Computed values

Q: What does DFT (r2SCAN) give for Fe4TiMg (space group F-43m, no. 216) (remark: doubtful)?
A: The net magnetic moment μ is 1.3 μB/atom.

Task: estimate the HISS+SOC result for Pb2CuAs3 (space group Cc, no. 9) (+1.5% biaxial strain parallel to (010)).
Answer: calculated E_gap 0.0 eV

Task: estimate the hybrid DFT (HSE06) result for Sc2GeC (space group R3m).
Answer: incompressibility 107 GPa

Task: estimate the DD-r2SCANH+SOC result for WO2Cl2 (tungsten(VI) dichloride dioxide) (space group Pmc21, no. 26).
Answer: calculated E_gap 4.3 eV
Experiment gives WO2Cl2 (Cc) a band gap of 2.8 eV (UV-vis diffuse reflectance).

Task: estimate the SevenNet-l3i5 (machine-learned potential) result for HfSTe (space group C2/m) (remark: doubtful: it includes the strain energy of another functional's geometry).
Answer: ΔEf -1.2 eV atom⁻¹

Q: What does r2SCAN+D3(BJ)-ATM give for Ag2Na4Br5Cl (space group Cmmm, no. 65) (remark: doubtful: it includes the strain energy of another functional's geometry)?
A: The mixing energy relative to Na2AgCl3 and Na2AgBr3 in the I4/mmm structure is 9.318 meV atom⁻¹.

Task: estimate the DFT (r2SCAN) result for VAlCs2Te4 (space group C2, no. 5) (remark: doubtful).
Answer: hole eff. mass (directional harmonic avg.) 2.079 m0

Task: estimate the TM result for BiSnO2Br (space group I4mm, no. 107) (remark: doubtful: it includes the strain energy of another functional's geometry).
Answer: ΔEf -1.4 eV atom⁻¹

Q: What does SevenNet-l3i5 (machine-learned potential) give for Ga2Al2YSr (space group Imm2, no. 44)?
A: The polycrystalline shear modulus in the Voigt-Reuss-Hill approximation is 22.21 GPa, the E_VRH is 59.61 GPa, the highest Γ-point phonon frequency of the simulation cell is 278.3 cm-1, the mixing energy relative to SrYAl4 and SrYGa4 in the F-43m structure is -16.22 meV atom⁻¹, the ν (Hill average) is 0.342 and the longitudinal acoustic velocity (polycrystalline average) is 4.415 km s⁻¹.

Task: estimate the hybrid DFT (HSE06) result for Hf2N (space group I41/amd).
Answer: ΔEf -1.3 eV atom⁻¹

Task: estimate the hybrid DFT (HSE06) result for CuCd4 (space group I4/mmm, no. 139).
Answer: V/N 20 Å³/atom

Q: What does hybrid DFT (HSE06) give for Zr2AlC (space group R-3m)?
A: The lowest zone-centre optic mode frequency (negative when imaginary) is 176.4 cm-1.

Task: estimate the hybrid DFT (HSE06) result for NbGaPb2O6 (space group P4/mmm, no. 123).
Answer: calculated E_gap 2.2 eV

Task: estimate the hybrid DFT (HSE06) result for TiSi2C3 (space group P3m1, no. 156).
Answer: calculated E_gap 2.0 eV

Task: estimate the r2SCAN+rVV10 result for HgZr2I2Br2 (space group C2/m, no. 12).
Answer: hole eff. mass (directional harmonic avg.) 1.202 m0

Task: estimate the DFT (PBEsol) result for AuMo (space group Pmmn, no. 59).
Answer: V/N 16 Å³/atom

Q: What does DFT (r2SCAN) give for Al2NbW5 (space group P-4m2, no. 115)?
A: The V/N is 16 Å³/atom.

Q: What does HSE06+BSE give for GaCuC4N4 (space group P-43m, no. 215) ([111] axis strained uniaxially by -0.75%)?
A: The binding energy of the lowest Q = 0 exciton is 1.704 eV, the lowest bright exciton energy is 3.164 eV and the n_BSE(589 nm) is 1.884.

Q: What does DFT (r2SCAN) give for Zn4Mg2Se4TeS (space group Cm)?
A: The conduction-band effective mass is 0.16 m0.

Task: estimate the hybrid DFT (HSE06) result for 2H-MoTe2 (space group P63/mmc).
Answer: calculated E_gap 1.2 eV
When MoTe2 (P63/mmc) is measured, the band gap is 1.0 eV (single crystal, resistivity versus temperature).

Q: What does r2SCAN+D3(BJ) give for Ba2Nb2O7 (space group C2/m) (+3% uniaxial strain along [010])?
A: The calculated minimum direct energy gap is 4.808 eV.

Q: What does hybrid DFT (HSE06) give for VMg2CaO4 (space group Cmmm, no. 65) (remark: not the ground state)?
A: The net magnetic moment μ is 0.4 μB/atom.

Q: What does GAM give for Cd3MgSeTe3 (space group R3m, no. 160) (shear strain of +3.6% between the [11-20] and [0001] directions)?
A: The calculated minimum direct energy gap is 0.658 eV.

Task: estimate the GAM result for LaInO3 (lanthanum indate) (space group P63/mmc, no. 194).
Answer: average high-frequency dielectric constant 4.410, n_avg (long-wavelength limit, mean over directions) 2.100 and birefringence (ne − no) -0.030